Calculated properties

crystal  symmetry  theory  result  lab value
yttrium pyrogermanate  C2/m  DFT-r2SCAN  electronic permittivity 3.27; ionic permittivity 11.3; refractive index 1.81; birefringence 0.046; reflectance below the gap 0.083; electronic polarisability 16.0 Å³ per formula unit  Y2Ge2O7 (P41212): refractive index 1.84
BaSnF4  P4/nmm  DFT-HSE06  electronic permittivity 3.00; refractive index 1.73; birefringence 0.101; reflectance below the gap 0.072; electronic polarisability 9.59 Å³ per formula unit  -
CsCrF4  P-62m  DFT-HSE06  electronic permittivity 2.26; refractive index 1.50; birefringence 0.013; reflectance below the gap 0.040; electronic polarisability 7.31 Å³ per formula unit  -
Mg2Pt3O8  R-3m  DFT-r2SCAN  electronic permittivity 5.38; ionic permittivity 4.06; refractive index 2.32; birefringence 0.436; reflectance below the gap 0.158; electronic polarisability 21.6 Å³ per formula unit  -
Sr2NbO3N  Cmcm  DFT-HSE06  electronic permittivity 5.16; refractive index 2.27; birefringence 0.500; reflectance below the gap 0.151; electronic polarisability 14.4 Å³ per formula unit  -
cubic scandium nitride  -  DFT-HSE06  electronic permittivity 8.46; refractive index 2.91; birefringence 0.000; reflectance below the gap 0.238; electronic polarisability 3.87 Å³ per formula unit  refractive index 2.46; ScN (Fm-3m): electronic permittivity 8.3 (film, spectroscopic ellipsometry)
α-calcium borohydride  Fddd  DFT-HSE06  electronic permittivity 2.59; refractive index 1.61; birefringence 0.037; reflectance below the gap 0.055; electronic polarisability 8.63 Å³ per formula unit  -
iron germanium sulfide  Pnma  DFT-HSE06  electronic permittivity 6.91; refractive index 2.63; birefringence 0.187; reflectance below the gap 0.201; electronic polarisability 20.7 Å³ per formula unit  -
CsGdZnSe3  Cmcm  r²SCAN+rVV10 and HSE06  electronic permittivity 4.94; ionic permittivity 5.30; refractive index 2.22; birefringence 0.294; reflectance below the gap 0.144; electronic polarisability 24.5 Å³ per formula unit  -
57R-silicon carbide  R3m  DFT-HSE06  electronic permittivity 6.45; refractive index 2.54; birefringence 0.036; reflectance below the gap 0.189; electronic polarisability 3.18 Å³ per formula unit  SiC (phase not stated): electronic permittivity 6.7 (table mostly at 300 K), size of the birefringence 0.043 (single crystal, at 589 nm); SiC (α, wurtzite, P63mc): refractive index 2.65 (300 K)
Sr5CaO6  C2/m  DFT-r2SCAN  electronic permittivity 3.52; ionic permittivity 14.3; refractive index 1.88; birefringence 0.001; reflectance below the gap 0.093; electronic polarisability 21.7 Å³ per formula unit  -
BeGeSb2  I-42d  r²SCAN and r²SCAN+rVV10  electronic permittivity 14.2; ionic permittivity 0.49; refractive index 3.77; birefringence 0.055; reflectance below the gap 0.337; electronic polarisability 19.5 Å³ per formula unit  -
Ni2In-type calcium fluoride  -  DFT-HSE06  electronic permittivity 2.32; refractive index 1.52; birefringence 0.051; reflectance below the gap 0.043; electronic polarisability 2.63 Å³ per formula unit  CaF2 (Fm-3m): electronic permittivity 2.04, size of the birefringence 0.0025 (evaporated film, from columnar microstructure, optic axis normal to film); CaF2 (fluorite, Fm-3m): refractive index 1.434 (visible light)
K2ZrGe2O7  C2/c  DFT-r2SCAN  electronic permittivity 3.21; ionic permittivity 8.88; refractive index 1.79; birefringence 0.074; reflectance below the gap 0.080; electronic polarisability 17.6 Å³ per formula unit  -
NiP2Se6  C2  r²SCAN and r²SCAN+rVV10  electronic permittivity 16.4; ionic permittivity 1.34; refractive index 4.05; birefringence 1.331; reflectance below the gap 0.365; electronic polarisability 42.1 Å³ per formula unit  -
YAl7N8  Cm  DFT-HSE06  electronic permittivity 4.49; refractive index 2.12; birefringence 0.026; reflectance below the gap 0.129; electronic polarisability 23.2 Å³ per formula unit  -